- hexagonal CsVF$_{3}$ (P6$_{3}$/mmc, No. 194): r²SCAN+U+rVV10 formation energy -3.03 eV atom⁻¹
- hexagonal KMo$_{3}$S$_{3}$ (P6$_{3}$/m, No. 176): r²SCAN+rVV10 volume per atom 20.7 Å³/atom
- orthorhombic V$_{3}$OF$_{5}$ (Pmn2$_{1}$, No. 31): r²SCAN+U volume per atom 11.9 Å³/atom
- monoclinic Ca2 Co1 O6 Re1 (P2_1/c, #14): DFT-PBE largest site-resolved magnetic moment 2.12 μ_B, spontaneous magnetization 0.00 T, lowest energy among non-FM spin configurations, referenced to FM -19 meV per magnetic atom
- orthorhombic TiNiAs (Pnma, No. 62): DFT-r2SCAN net spin moment 0.00 Bohr magnetons per atom
- trigonal Li$_{2}$TiN$_{2}$ (P$\bar{3}$m1, No. 164): DFT-HSE06 computed smallest direct gap 2.63 eV, density 3.45 g/cm³, decomposition energy (negative if stable) 19 meV per atom
- orthorhombic EuPdGa$_{2}$ (Cmcm, No. 63): DFT-r2SCAN density 8.14 g/cm³, decomposition energy (negative if stable) 35 meV per atom, atomisation energy per atom 3.70 eV atom⁻¹, electronic density of states at the Fermi level N(E$_{F}$) 0.75 per eV per atom
- Li3AlS3 (Cmc21): r²SCAN+rVV10 formation energy -1.44 eV atom⁻¹
- tetragonal CrO (P4$_{2}$/mmc, No. 131), start: HSE06: spin-polarised G₀W₀@HSE06 energy of the lowest unoccupied d state relative to the CBM (G0W0 on HSE06) 0.24 eV
- alpha-Li$_{3}$AlH$_{6}$: DFT-r2SCAN density 1.03 g/cm³, atomisation energy per atom 2.57 eV atom⁻¹; vs experimental value: density 1.02 g/cm³
- Cs2PdH4 (P42/mnm): DFT-HSE06 computed smallest direct gap 4.22 eV
- monoclinic MgBe$_{3}$SiC$_{3}$ (P2$_{1}$/m, No. 11), compare: mixture: DFT-PBE PBE-optimized volume 8.58 Å³/atom, PBE formation energy -0.111 eV atom⁻¹
- LiGaSe2 (Pna21): r²SCAN+rVV10 computed band gap 2.75 eV; vs experimental value: band gap 3.57 eV
- monoclinic Fe$_{2}$O$_{3}$ (C2/c, No. 15): r²SCAN+U net spin moment 0.50 Bohr magnetons per atom; vs experimental value: Fe2O3 (maghemite (γ)): saturation moment per atom 0.5 μB
- orthorhombic Al$_{3}$BO$_{6}$ (Pmn2$_{1}$, No. 31): r²SCAN+U G-modulus 117 GPa, Young's modulus E 291 GPa
- orthorhombic YScO$_{3}$ (Pnma, No. 62): diffusion Monte Carlo on cohesion (with LDA's fixed nodes, against r²SCAN) DMC correction to the cohesive energy 0.04 eV atom⁻¹
- triclinic NaTiF$_{5}$ (P$\bar{1}$, No. 2): r²SCAN+rVV10 net spin moment 0.00 Bohr magnetons per atom
- LiFeCrF6 (P42nm): r²SCAN+U volume per atom 11.1 Å³/atom
- monoclinic CaB$_{2}$O$_{4}$ (C2, No. 5): DFT-r2SCAN volume per atom 9.0 Å³/atom; vs experimental value: CaB2O4 (Pccn): volume 10.35 Å³/atom (diffraction)
- trigonal CsAlSbCl$_{7}$ (P3m1, No. 156): DFT-PBE formation energy -1.46 eV atom⁻¹
- rhombohedral RbNi$_{4}$Si$_{2}$ (R$\bar{3}$m, No. 166), spin-unpolarized: DFT-r2SCAN volume per atom 16.7 Å³/atom
- hexagonal CsFeI$_{3}$ (P6$_{3}$/mmc, No. 194): r²SCAN+rVV10 volume per atom 37.9 Å³/atom
- Mg4Ni6SiP (R-3m): PBEsol, fully quasi-harmonic average linear CTE at room temperature from full quasi-harmonic PBEsol calculations 13.0 ppm/°C
- monoclinic NiTeO$_{4}$ (P2$_{1}$/c, No. 14): r²SCAN+U volume per atom 11.0 Å³/atom
- orthorhombic LiCaGe$_{2}$ (Pnma, No. 62): DFT-PBE formation energy -0.52 eV atom⁻¹
- RuVSe (F-43m): DFT-r2SCAN formation energy -0.22 eV atom⁻¹
- triclinic HBr$_{2}$ (P$\bar{1}$, No. 2): HSE06+D3 formation energy -0.18 eV atom⁻¹
- hexagonal Pd$_{6}$AuCd (P$\bar{6}$m2, No. 187): DFT-r2SCAN net spin moment 0.12 Bohr magnetons per atom
- RbCuFeF7 (Amm2): r²SCAN+U formation energy -2.38 eV atom⁻¹
- orthorhombic KBa$_{2}$O (Cmme, No. 67): DFT-PBE computed band gap 0.00 eV
- Gd3Pd2Au7 (P4/mmm): DFT-r2SCAN largest site-resolved magnetic moment 7.05 μ_B, spontaneous magnetization 0.00 T, magnitude of the spin polarization at the Fermi level 0.0 %, lowest energy among non-FM spin configurations, referenced to FM -5.9 meV per magnetic atom
- monoclinic MnCr$_{2}$O$_{5}$ (C2/c, No. 15): DFT-r2SCAN density 5.12 g/cm³, atomisation energy per atom 5.29 eV atom⁻¹